First-principles data

Crystal & Symmetry & System & Theory & Remark & Result & lab value \\
\hline
BeCu$_{3}$O$_{4}$ & P$\bar{4}$3m, #215 & - & N12 & - & near-Fermi-level density of states (DOS, window half-width ≈ 0.2 eV) 0.692 states/eV per atom & - \\
MoNi4 & I4/m & - & DFT (PBEsol) & - & V/N 11.2 A^3/atom & volume = 11.66 Å³/atom (diffraction) \\
NbMo$_{2}$O$_{8}$ & P$\bar{3}$m1, #164 & - & r2SCAN+rVV10 & - & computed energy gap 0.00 eV & - \\
AgZnAsO$_{4}$ & I$\bar{4}$, #82 & - & SevenNet-0 (machine-learned potential) & without LO-TO splitting & highest-frequency Γ mode without LO–TO splitting 770 cm^-1 & - \\
KBa$_{2}$Fe$_{6}$As$_{6}$ & C2/m, #12 & - & DFT (PBE) & - & E$_{f}$ -0.48 eV/atom & - \\
Ba$_{2}$InO$_{3}$Br & P4/nmm, #129 & - & MACE-MPA-0 (machine-learned potential) & - & isotropic shear modulus μ (Hill approximation) 25.70 GPa; polycrystalline Young's modulus (Hill) 64.03 GPa; second-order elastic constant C$_{11}$ 93.82 GPa; second-order elastic constant C$_{12}$ 50.17 GPa; second-order elastic constant C$_{13}$ 26.40 GPa; second-order elastic constant C$_{33}$ 38.56 GPa & - \\
Mg$_{4}$Ta$_{2}$Pd$_{3}$Pt$_{3}$ & P4/mmm, #123 & - & r2SCAN+rVV10 & - & V/N 15.6 A^3/atom & - \\
Ru$_{2}$P$_{2}$SeS & P$\bar{1}$, #2 & P-1 order with 36% unlike pairs & DFT-LDA & doubtful: it includes the strain energy of another functional's geometry & E$_{f}$ -0.67 eV/atom & - \\